La2HfN2Te2 in I4/mmm, #139 was studied in r2SCAN, where its elastic stiffness constant C11 equals 217 GPa, its elastic stiffness constant C12 equals 92.0 GPa, its elastic stiffness constant C13 equals 27.4 GPa, its elastic stiffness constant C33 equals 35.7 GPa, its elastic stiffness constant C44 equals 36.9 GPa and its elastic stiffness constant C66 equals 105 GPa.
NaTl2US4 in P2/m, #10 was studied in HSE06, where its computed smallest direct gap equals 1.57 eV.
Pd5CuZn6 in Cmmm, #65 was studied in r2SCAN, where its palladium 4d density of states at the Fermi energy per eV per palladium atom equals 0.12, its copper 3d density of states at the Fermi energy per eV per copper atom equals 0.069 and its zinc 3d density of states at the Fermi energy per eV per zinc atom equals 0.007.
NaYGe2Br8 in P-1 was studied in r2SCAN+rVV10, where its m_e* equals 0.61 m₀.
La3ScS6 in R-3 was studied in r2SCAN+rVV10, where its hole effective mass in the ab plane equals 3.5 m₀ and its effective hole mass along the crystallographic c axis equals 3.0 m₀.
Within r2SCAN, WMn2P12 in C2/c, #15 is found to have a computed smallest direct gap of 0.48 eV and a computed fundamental gap including spin–orbit effects of 0.10 eV.
La3IrBr3 in I4_132, #214 was studied in r2SCAN+rVV10, where its modulus of rigidity (G) equals 8.2 GPa, its E equals 22.8 GPa, its transverse contraction ratio equals 0.38, its ρ_calc equals 6.34 g cm⁻³, its bulk modulus (K) equals 32.9 GPa and its universal anisotropy index A^U equals 1.3.
Within r2SCAN, SrYPt2Ga2 in P-3m1, #164 is found to have a closest Pt–Ga contact distance of 2.55 Å, a closest Y–Pt contact distance of 3.02 Å and a closest Sr–Ga contact distance of 3.37 Å.
YCu8Zn4 in I4/mmm, #139 was studied in r2SCAN, where its width of the photon-energy range with hyperbolic dispersion equals 0.00 eV and its mean imaginary dielectric constant ε₂ due to interband transitions at wavelengths of 800 to 2500 nm equals 56.
Within r2SCAN+U shifted to the HSE06 gap, CoCO3 in Pnma is found to have an a-axis refractive index at 589 nm of 1.72, an index of refraction along b at a wavelength of 589 nm of 1.88 and an index of refraction along c at a wavelength of 589 nm of 1.85. As measured, CoCO3 (R-3c) has a refractive index of 1.855 (at 589 nm, in the basal plane) and a refractive index of 1.6 (at 589 nm, along c, 298 K).
Rb3SbCl6 in P2_1/c, #14 was studied in r2SCAN+rVV10, where its volume per atom equals 33.2 Å³ per atom.
Within HSE06, NiCo3F8 in P1, #1 is found to have a computed energy gap of 4.89 eV.
Within r2SCAN, BaPd2Sn2 in P4/nmm, #129 is found to have a formation energy from the elements of -0.75 eV per atom.
Within r2SCAN, U2SiO8·2H2O in Fddd is found to have a formation energy from the elements of -2.42 eV per atom. In experiments on it, the formation enthalpy is -2.466 eV per atom (at 298 K, by oxide melt solution calorimetry).
Within r2SCAN, Ca2ZrO4 in Pbam, #55 is found to have a mean net atomic charge of Ca from Bader analysis of 1.56 e, a mean net atomic charge of Zr from Bader analysis of 2.63 e and a mean net atomic charge of O from Bader analysis of -1.44 e.
Ca2PtO4 in Pbam, #55 was studied in r2SCAN, where its elastic stiffness constant C11 equals 205 GPa, its elastic stiffness constant C12 equals 105 GPa, its elastic stiffness constant C13 equals 59.2 GPa, its elastic stiffness constant C22 equals 184 GPa, its elastic stiffness constant C23 equals 87.9 GPa and its elastic stiffness constant C33 equals 308 GPa.